Simulation summary

| Crystal | Symmetry | System | Theory | Volume [Å³/atom] | lab value |
|---|---|---|---|---|---|
| ringwoodite (magnesium orthosilicate) | - | uniaxial [111] strain of -1.5% | PBEsol | 9.3 | unstrained Mg2SiO4 (Fd-3m): volume 9.36 Å³/atom (diffraction) |
| calcium oxide | - | biaxial ε_∥ = -0.8%, (111) plane | rigid-ion Morse (force field) | 13.5 | unstrained CaO (Fm-3m): volume 13.94 Å³/atom (298 K, diffraction) |
| trigonal S7SeSn2Ta2 | P3m1 | uniaxial [11-20] strain of +1.5% | r2SCAN+D3(BJ) | 21.7 | - |
| orthorhombic Cu2Ge2Zr | Fmmm | - | MACE-MPA-0 (machine-learned potential) | 15.6 | - |
| C54 TiSi2 | Fddd | - | r2SCAN | 14.0 | volume 14.14 Å³/atom (diffraction) |
| monoclinic PbSe2Te2Zn3 | Pm | - | AM05 | 28.6 | - |
| monoclinic AgSbSe | C2/m | - | PET-OMat-S (machine-learned potential) | 26.7 | - |
| rhombohedral PbSeTeZn | R3m | - | B3LYP+SOC | 35.7 | - |
| Cu3MoAs2 | P-4m2 | - | PBEsol | 14.3 | - |
| anatase titanium dioxide | I41/amd | biaxial ε_∥ = +1%, (100) plane | rigid-ion Morse (force field) | 11.5 | unstrained TiO2 (I41/amd): volume 11.37 Å³/atom (298 K, diffraction) |
| rhombohedral CSe2W2 | R-3m | - | rVV10 | 17.5 | - |
| YLu2F3Br6 | C2/m | +1% uniaxial strain along [001] | optB88-vdW | 27.6 | - |